First-principles data

Calculations on Cu2SiS3 (space group No. 36) with r²SCAN yield a K0 of 88 GPa.
With r²SCAN, we obtain for C15b ZrNi5 a K0 of 197 GPa.
In the lab, MgMn2O4 (tetragonal spinel, I41/amd) shows a bulk modulus of 156 GPa (high-pressure synchrotron powder XRD). With r2SCAN+rVV10, we obtain for tetragonal spinel MgMn2O4 a K0 of 150 GPa.
With GGA-PBEsol, we obtain for Ti3V2Ge3 (space group No. 193) a K0 of 159 GPa.
With r²SCAN, we obtain for Fe3Si (space group Fm-3m) a K0 of 175 GPa.
With r²SCAN, we obtain for BaCuScTe3 (space group No. 63) a K0 of 42 GPa.
Calculations on HfTa2Se6 (space group No. 12) with r2SCAN+rVV10 yield a K0 of 41 GPa.
Calculations on BaMg5Sb4 (space group No. 164) with r²SCAN yield a K0 of 43 GPa.
With r²SCAN, we obtain for Ca5Ga2As6 (space group Pbam) a K0 of 54 GPa.
With r2SCAN+rVV10, we obtain for Sc3SiTe2 (space group No. 12) a K0 of 72 GPa.
With r²SCAN, we obtain for Ca3GaAs3 (space group No. 62) a K0 of 50 GPa.
Calculations on CdBeS2 (space group No. 122) with r²SCAN yield a K0 of 77 GPa.